{"formula": "SnSi3O8", "sg": "Fmm2", "case": "at 4 GPa", "xc": "WC", "volume [Å^3/atom]": 19.2}
{"formula": "Sn2C5Si", "sg": "P3m1", "xc": "r²SCAN", "volume [Å^3/atom]": 12.4}
{"formula": "D022 tantalum trialuminide", "sg": "#139", "xc": "CHGNet 0.3.0 (machine-learned potential)", "volume [Å^3/atom]": 16.0, "measured": "volume 15.75 Å³/atom (293 K, diffraction)"}
{"formula": "ZrMoN2", "sg": "P-3m1", "case": "+1% biaxial strain in the (0001) plane", "xc": "GGA-PBEsol", "volume [Å^3/atom]": 11.0}
{"formula": "tetragonal potassium niobate", "xc": "GGA-PBEsol", "volume [Å^3/atom]": 12.8, "measured": "volume 12.98 Å³/atom (diffraction)"}
{"formula": "HfSn3S3Se5", "sg": "#6", "case": "biaxial ε∥ = -0.75%, (001) plane", "xc": "PBE+D3(BJ)", "volume [Å^3/atom]": 24.2}
{"formula": "CsInI4", "sg": "#65", "xc": "PET-MAD-S 1.6 (machine-learned potential)", "volume [Å^3/atom]": 51.2, "measured": "CsInI4 (P21/c): volume 47.41 Å³/atom (diffraction)"}
{"formula": "RbLuSn2O6", "sg": "#38", "case": "P = 1.5 GPa", "xc": "AM05", "volume [Å^3/atom]": 13.7}
{"formula": "IrCu2Al3", "sg": "#42", "xc": "r²SCAN", "volume [Å^3/atom]": 13.7}
{"formula": "vanadium(V) oxide", "sg": "#139", "case": "P = 1.5 GPa", "xc": "DFT-LDA", "volume [Å^3/atom]": 14.8, "measured": "V2O5 (Pmmn) at ambient pressure: volume 12.65 Å³/atom (diffraction)"}
{"formula": "SnSi6C7", "sg": "#160", "case": "biaxial ε∥ = +1%, (0001) plane", "xc": "r²SCAN", "volume [Å^3/atom]": 11.3}
{"formula": "Fe2Co2PdNi3", "sg": "#25", "case": "biaxial ε∥ = +2%, (001) plane", "xc": "EAM (force field)", "volume [Å^3/atom]": 11.8}
{"formula": "Sn2Pb3Si3", "sg": "Cm", "xc": "PET-OMat-S (machine-learned potential)", "volume [Å^3/atom]": 31.8}
{"formula": "ordered Sn0.5Si0.5O2", "sg": "#216", "xc": "SevenNet-l3i5 (machine-learned potential)", "volume [Å^3/atom]": 22.8}
{"formula": "TaMo3As4", "sg": "P-6m2", "xc": "PET-MAD-S 1.6 (machine-learned potential)", "volume [Å^3/atom]": 16.5}
{"formula": "Cd2HgSTe2", "sg": "#44", "xc": "WC", "volume [Å^3/atom]": 31.2}